DFT results

formula, space group, system, functional, remark, result, experiment
EuGe2 (europium germanide), "P-3m1, No. 164", -, PBEsol, doubtful, density of states within about 0.2 eV of the Fermi level 0.539 states/eV per atom; spin polarisation near the Fermi level 63.24 %, -
Mo6AgPt, Pm-3, -, revPBE, -, volume 16.0 Å³ per atom, -
Na7AgB4O10, P1, -, r2SCAN, -, calculated smallest direct gap 3.198 eV, -
Fe2S3 (iron sulfide), "R-3c, No. 167", +1.5% uniaxial strain parallel to [0001], PET-MAD-S 1.6 (machine-learned potential), -, volume 13.6 Å³ per atom, -
PdCrO2 delafossite, -, -, PBE, not the ground state, lattice constant a 2.973 Å; lattice constant c 18.12 Å; density 6.840 g/cm³; mean distance to the nearest neighbour 1.994 Å, "a = 2.923, c = 18.093 Å (delafossite, 300 K, hexagonal setting, synchrotron X-ray powder diffraction)"
ordered CsBaCl2.5Br0.5, "Cmmm, No. 65", fixed Cs2Pb2Cl5Br cell, r2SCAN, -, calculated smallest direct gap 5.233 eV, -
In2GeSiO7, Cm, +0.75% biaxial strain in the (100) plane, MACE-MPA-0 (machine-learned potential), without LO-TO splitting, top optical phonon 1006 cm⁻¹, -
monoclinic NaOH, "P2_1/m, No. 11", -1% uniaxial strain parallel to [100], HSE06@PBE, -, calculated band gap 4.61 eV, -